Q: What does GW (G0W0@PBE) give for wurtzite GaP (space group P63mc) (+4.5% biaxial strain in the (11-20) plane)?
A: The calculated energy gap is 1.56 eV.
In the lab, GaP (wurtzite, P63mc) shows a band gap of 2.13 eV (nanostructure, 4 K).

Task: estimate the vdW-DF-C09 result for orthorhombic BaPbSn$_2$O$_6$ (space group Amm2) (biaxially strained by +1.6% in the (001) plane).
Answer: calculated energy gap 0.27 eV

Q: What does MACE-MPA-0 (machine-learned potential) give for trigonal HfMoCN (space group P3m1) (biaxially strained by -3.6% in the (0001) plane)?
A: The strain-induced change in total energy is 48.13 meV/atom and the mean biaxial stress (tension positive) is -20.30 GPa.

Q: What does DFT (PBEsol) give for B2 CoAl (space group Pm-3m)?
A: The electronic density of states near the Fermi level (within about 0.2 eV) is 0.424 states/eV per atom and the average Fermi velocity is 3.221 10⁵ m/s.